We ran r²SCAN+rVV10 on tetragonal H₄LuNaO₈Si₂ (I-4, tetragonal) and found that its net magnetic moment is 0.0 μB/atom. We ran optB86b-vdW on anhydrite-type sodium perchlorate and found that its net magnetic moment is 0.0 μB/atom. When orthorhombic CoH₃Mg (Pnma, orthorhombic) (transition: Néel) is calculated with r²SCAN linear response, Monte Carlo, the Néel temperature by linear response is 939 K. Experiment gives RbTaO3 (C2/m) a volume of 16.53 Å³/atom (diffraction). When rhombohedral rubidium tantalate (R3m, rhombohedral) is calculated with r²SCAN+rVV10, the volume is 13 Å³/atom.